compound; space group; case; functional; remark; result; measured
Mg4NbRh4Ga; R-3m; -; r²SCAN; -; formation energy from the elements -0.48 eV atom⁻¹; -
Ca2ZnHfO5; Pnma; -; r²SCAN; -; "volumetric mass density 5.60 g/cc; decomposition energy (negative if stable) 41 meV/atom; cohesion energy 5.98 eV atom⁻¹"; -
LiCu3Rh6O12; P-31m; -; r²SCAN; the magnetic order is undecided; "maximum atomic magnetic moment μ_max 0.16 Bohr magnetons; spontaneous magnetization 0.09 T; magnitude of the spin polarization at the Fermi level 78 %; magnetic energy difference ΔE = E_other − EFM (lowest-energy other order) 0.0 meV per magnetic atom"; -
Sr2BiVO6; Cmc21; -; derived from HSE06, and from the study of self-trapping (r2SCAN, with the carrier's self-interaction removed), with any spin-orbit correction; -; theoretical Eg (incl. any SOC shift) − small electron polaron level depth 1.97 eV; -
Ba3GaN3; Cmcm; point defect V_N^×, N-rich chemical potentials; r²SCAN; -; energy of formation 0.87 eV; -
Ni3SiH; P4/mbm; -; r²SCAN; -; theoretical band gap Eg 0.00 eV; -
iron monoboride; I41/amd; -; r²SCAN; -; "maximum atomic magnetic moment μ_max 2.19 Bohr magnetons; spontaneous magnetization 1.52 T; magnitude of the spin polarization at the Fermi level 39 %; magnetic energy difference ΔE = E_other − EFM (lowest-energy other order) 7 meV per magnetic atom"; "FeB (FeB type, Pnma): saturation moment per atom 0.56 μB (bulk magnetic measurements); FeB (Pnma): ordered moment 1.1 μB (for Fe, 4 K, magnetisation)"
C6H8O2N2S; P-1; -; r2SCAN+rVV10; -; "rigidity modulus 6 GPa; Young's modulus 17 GPa"; -
Nb2PSe2; R3m; -; r²SCAN; -; theoretical band gap Eg 0.00 eV; -
CdMnTe2; P-4m2; -; r2SCAN+rVV10; -; magnetic moment 0.00 μ_B/atom; -
RbYThTiO6; P4/nmm; -; r2SCAN+rVV10; -; magnetic moment 0.00 μ_B/atom; -
Ca3WO6; R3; gap: HSE06, wavelength: 589, thickness: 500; r2SCAN with independent particles and HSE06's gap, at long wavelengths; -; "independent-particle refractive index in the long-wavelength limit 1.97; zero-frequency birefringence at the independent-particle level 0.021"; -